First-principles data

Q: What does PET-OMat-S (machine-learned potential) give for In2GaNSb2 (space group Imm2) (remark: doubtful: it relaxed to a cell whose proportions differ from the given one's by over 8%)?
A: The VRH shear modulus G is 17.11 GPa, the aggregate Young's modulus Y (VRH) is 45.84 GPa, the Voigt-Reuss-Hill Poisson ratio ν_VRH is 0.340, the polycrystalline P-wave velocity is 3.395 km s⁻¹, the speed of sound (shear waves, polycrystal) is 1.672 km s⁻¹ and the θD from elastic constants is 190.7 K.

Task: estimate the r²SCAN result for orthorhombic TiHfSi2O8 (space group Pmmm, No. 47) (-3% biaxial strain in the (010) plane).
Answer: atomic volume 9.2 Å³ per atom

Task: estimate the r²SCAN result for monoclinic RhRu2 (space group C2/c, No. 15) (+2.4% uniaxial strain along [001]).
Answer: electronic density of states near the Fermi level (within about 0.2 eV) 0.860 states/eV per atom, ΔE vs. the undeformed cell 8.908 meV atom⁻¹ and uniaxial normal stress (compression negative) 8.788 GPa

Q: What does PBE give for hexagonal AuNaTe (space group P63/mmc, No. 194) (+0.5% uniaxial strain along [0001])?
A: The average transverse strain is -0.031 %.

Task: estimate the GFN1-xTB (tight binding) result for rhombohedral TiSi4C5 (space group R3m, No. 160).
Answer: atomic volume 11.3 Å³ per atom

Q: What does LDA give for luzonite-type GaIn3As4 (space group P-43m, No. 215)?
A: The cell length a is 5.932 Å, the density ρ is 5.678 g/cm^3, the mean distance to the closest neighbouring atom is 2.516 Å, the shortest Ga nearest-neighbour distance is 2.463 Å and the largest Ga–ligand distance in the first coordination shell is 2.463 Å.

Q: What does AM05 give for hexagonal Cd3B2Sn3C2 (space group P-6m2, No. 187)?
A: The formation energy is 0.94 eV/atom.

Task: estimate the PET-OMat-S (machine-learned potential) result for orthorhombic AlIn4P5 (space group Imm2, No. 44) (-0.8% biaxial strain in the (100) plane).
Answer: atomic volume 24.9 Å³ per atom

Q: What does PBEsol give for hexagonal caesium graphite (space group P6/mmm, No. 191)?
A: The atomic volume is 14.1 Å³ per atom.

Task: estimate the GFN1-xTB (tight binding) result for rhombohedral CuAg3Cl2Br2 (space group R-3m, No. 166) (remark: doubtful).
Answer: hole effective mass (harmonic mean over directions) 3.799 m_0

Task: estimate the PBEsol result for monoclinic hafnium titanate (space group Pc, No. 7) (on the lattice of HfZrO4).
Answer: theoretical minimum direct energy gap 2.848 eV

Task: estimate the LDA result for 2H graphite (carbon) (remark: doubtful: it includes the strain energy of another functional's geometry).
Answer: energy per atom referenced to the R-3m structure -0.67 meV atom⁻¹

Task: estimate the PET-OMat-S (machine-learned potential) result for α-GeTe (space group R3m).
Answer: bulk modulus 29 GPa
When it is measured, the bulk modulus is 36.7 GPa (resonant ultrasound spectroscopy at room temperature).

Task: estimate the SevenNet-l3i5 (machine-learned potential) result for rhombohedral Ga2InScO6 (space group R3, No. 146) (remark: without LO-TO splitting).
Answer: ω_max(Γ) 608 cm^-1

Q: What does PBE+D3 give for orthorhombic indium selenobromide (space group Pnma, No. 62)?
A: The theoretical minimum direct energy gap is 1.119 eV.

Task: estimate the PET-MAD-S 1.6+D3(BJ) (machine-learned potential) result for hexagonal GaInSe2 (space group P63mc, No. 186).
Answer: lowest ω_opt(Γ) (< 0 if imaginary) 17.99 cm^-1

Q: What does PET-OMat-S (machine-learned potential) give for rhombohedral Mo4ZrHfN6 (space group R3, No. 146) (remark: without LO-TO splitting)?
A: The ω_max(Γ) is 561 cm^-1.

Task: estimate the PBE result for cubic SrSnO3 (space group Pm-3m).
Answer: lowest ω_opt(Γ) (< 0 if imaginary) 54.82 cm^-1, average high-frequency dielectric constant 4.423, directionally averaged long-wavelength refractive index 2.103 and signed birefringence (nε − nω) 0.000

Task: estimate the PBE result for rhombohedral HfZrPb2O6 (space group R3m, No. 160).
Answer: effective mass of electrons 0.36 m_0

Task: estimate the HSE06@PBE result for tetragonal GaInN2 (space group P-4m2, No. 115) (-1% uniaxial strain along [100]).
Answer: theoretical minimum direct energy gap 1.123 eV
When In0.5Ga0.5N (alloy, wurtzite, P63mc) is measured, the band gap is 1.75 eV (film, 295 K, optical absorption).

Task: estimate the PBEsol result for wurtzite aluminium nitride (space group P63mc, No. 186) (-2.4% uniaxial strain along [11-20]).
Answer: hole effective mass (harmonic mean over directions) 0.725 m_0, ΔE vs. the undeformed cell 6.332 meV atom⁻¹ and uniaxial normal stress (compression negative) -8.099 GPa

Q: What does PBEsol0 give for cubic gallium monoarsenide (space group F-43m, No. 216) (on the lattice of GaP)?
A: The theoretical band gap is 2.46 eV.
Experiment gives unstrained GaAs (sphalerite, F-43m) a band gap of 1.43 eV (at Γ).

Task: estimate the vdW-DF2 result for orthorhombic Bi2Ga2Cd (space group Cmmm, No. 65).
Answer: theoretical band gap 0.00 eV

Task: estimate the SCAN result for trigonal SnEuN2 (space group P3m1, No. 156).
Answer: magnetization M 1.66 μ_B/atom

Task: estimate the HSEsol result for orthorhombic HfAl2SrO6 (space group Imm2, No. 44).
Answer: theoretical minimum direct energy gap 5.513 eV

Task: estimate the r²SCANh result for ScAlN2 (space group P4/mmm).
Answer: theoretical minimum direct energy gap 1.807 eV

Q: What does r²SCAN give for orthorhombic Ni2CoHf2Si4 (space group Imm2, No. 44) (at 12 GPa)?
A: The electronic density of states near the Fermi level (within about 0.2 eV) is 0.404 states/eV per atom.

Task: estimate the PBE result for trigonal HfPbN2 (space group P3m1, No. 156).
Answer: theoretical band gap 1.02 eV

Task: estimate the LDA result for rhombohedral CrAgSeTe (space group R3m, No. 160) (+1.5% biaxial strain in the (0001) plane).
Answer: atomic volume 22.4 Å³ per atom

Q: What does PBEsol give for MgBeO2 (space group P3m1)?
A: The theoretical minimum direct energy gap is 4.492 eV.

Q: What does PBE give for rhombohedral Al2AgNi (space group R3m, No. 160) (+1.5% biaxial strain in the (0001) plane) (remark: doubtful)?
A: The ΔE vs. the undeformed cell is 3.651 meV atom⁻¹.

Q: What does PBEsol give for rhombohedral PbCaC2O6 (space group R-3, No. 148)?
A: The atomic volume is 13.3 Å³ per atom.